## diamond-cubic Ge
PBE results
volume: 24.0 Å³ per atom
expt.: volume 22.63 Å³/atom (diffraction)

## B1 VC
LDA results
volume: 8.6 Å³ per atom
expt.: volume 9.14 Å³/atom (diffraction)

## CuAl (P-6m2, no. 187), +1% [1-100] uniaxial strain
PET-MAD-S 1.6 (machine-learned potential) results
volume: 13.4 Å³ per atom
expt.: unstrained CuAl (C2/m): volume 14.03 Å³/atom (diffraction)

## PdIrMn2 (C2/m, no. 12), (001) biaxial strain, ε = +2%
MACE-MPA-0 (machine-learned potential) results
volume: 14.8 Å³ per atom

## Al2AsP (R3m, no. 160), (11-20) biaxial strain, ε = +1.5%
PBE results
volume: 22.7 Å³ per atom

## Se (Pmma, no. 51), (010) biaxial strain, ε = +1.5%
PET-OMat-S (machine-learned potential) results
remark: doubtful: it relaxed to a cell whose proportions differ from the given one's by over 8%
volume: 26.5 Å³ per atom
expt.: unstrained Se (P21/c): volume 28.47 Å³/atom (173 K, diffraction)

## Mo (Fm-3m, no. 225)
LDA results
volume: 15.2 Å³ per atom
expt.: Mo (Im-3m): volume 15.59 Å³/atom (diffraction)

## hexagonal MoP
WC results
volume: 14.3 Å³ per atom
expt.: volume 14.35 Å³/atom (diffraction)

## As2AlB3N6 (P3m1), at 4 GPa
GFN1-xTB (tight binding) results
volume: 9.8 Å³ per atom

## ZrSe2 (P42/nmc)
r²SCAN results
volume: 24.1 Å³ per atom

## Lu6AuIn (Pm-3)
PET-MAD-S 1.6 (machine-learned potential) results
volume: 24.8 Å³ per atom

## Y4PSe3 (Pm-3m)
LDA results
volume: 22.1 Å³ per atom

## Cd2SSe (Pmn2_1, no. 31)
PBEsol results
volume: 26.5 Å³ per atom

## AlIn2As3 (Cc, no. 9), (010) biaxial strain, ε = +1%
PET-OMAD-S (machine-learned potential) results
volume: 26.6 Å³ per atom

## delta-Al3Pd2 (P-3m1, no. 164)
AM05 results
volume: 15.8 Å³ per atom

## Ag2BaO2 (I4_1/amd, no. 141)
PBEsol results
volume: 18.0 Å³ per atom

## GeS (R3m, no. 160), (0001) biaxial strain, ε = -3%
LDA results
volume: 18.1 Å³ per atom
expt.: unstrained GeS (Pnma): volume 20.48 Å³/atom (diffraction)

## stannite SnZnCu2Se4, (001) biaxial strain, ε = +4.5%
PBEsol results
volume: 23.9 Å³ per atom
expt.: unstrained SnZnCu2Se4 (I-42m): volume 22.93 Å³/atom (diffraction)

## VN (P6_3/mmc, no. 194)
PBEsol results
volume: 8.3 Å³ per atom
expt.: VN (Fm-3m): volume 8.79 Å³/atom (diffraction)

## WRu3 (P63/mmc)
rSCAN results
volume: 14.0 Å³ per atom

## W3MoS5Se3 (Cm)
GFN1-xTB (tight binding) results
volume: 17.8 Å³ per atom

## Mg2Hg3O5 (Imm2)
LDA results
volume: 14.3 Å³ per atom

## ZrMoN2 (R-3m)
PET-MAD-S 1.6 (machine-learned potential) results
volume: 11.1 Å³ per atom

## Zn5MgO6 (P3m1, no. 156), (0001) biaxial strain, ε = +1%
PET-OMat-S (machine-learned potential) results
volume: 12.5 Å³ per atom